BLYP gives Mg3Zn2Se2Te3 (R3m) (+3% biaxial strain in the (10-10) plane) a mean atomic volume of 33 A^3/atom.

r2SCAN gives Na2ScSbS4 (P2/m) a mean atomic volume of 21 A^3/atom.

r2SCAN gives Li2InAlS2Se2 (P1) a mean atomic volume of 23 A^3/atom.

PBEsol predicts that Mg<sub>4</sub>Cu<sub>4</sub>As<sub>3</sub>P (I4mm) has a mean atomic volume of 16 A^3/atom.

PBEsol gives TiAu<sub>2</sub> (I4/mmm) (biaxial ε<sub>∥</sub> = +1.2%, (100) plane) a mean atomic volume of 16 A^3/atom. As measured, unstrained TiAu2 (I4/mmm) has a volume of 16.74 Å³/atom (diffraction).

SG4 predicts that Pb<sub>5</sub>SiC<sub>2</sub> (R3m) has a mean atomic volume of 24 A^3/atom.

r2SCAN predicts that Rb<sub>2</sub>Na<sub>2</sub>MgZn<sub>3</sub>As<sub>4</sub> (Fmm2) has a mean atomic volume of 25 A^3/atom.

MACE-MPA-0 (machine-learned potential) gives LaYTl2S4 (P2/m) (+1.6% biaxial strain in the (001) plane) a mean atomic volume of 29 A^3/atom.

PBEsol gives ZrTiMo<sub>2</sub>N<sub>2</sub> (Pm) a mean atomic volume of 13 A^3/atom.

PBEsol predicts that MgZr<sub>2</sub>Al (P4/mmm) has a mean atomic volume of 20 A^3/atom.

LDA gives Ag<sub>4</sub>Pt<sub>2</sub>InAl (P-6m2) a mean atomic volume of 17 A^3/atom.

SevenNet-0 (machine-learned potential) predicts that MgSnP<sub>2</sub>O<sub>8</sub> (C2/m) (biaxial ε<sub>∥</sub> = -1%, (100) plane) has a mean atomic volume of 12 A^3/atom.

CAM-B3LYP gives BaCaF2 (R-3m) a mean atomic volume of 26 A^3/atom.

PBEsol gives Ru<sub>3</sub>InSi<sub>2</sub> (P4/mmm) a mean atomic volume of 14 A^3/atom.

r2SCAN gives La3YS4 (Cmmm) a mean atomic volume of 24 A^3/atom.

LDA gives In<sub>2</sub>SnPb (I-4m2) (ε_[010] = +1%, uniaxial) a mean atomic volume of 26 A^3/atom.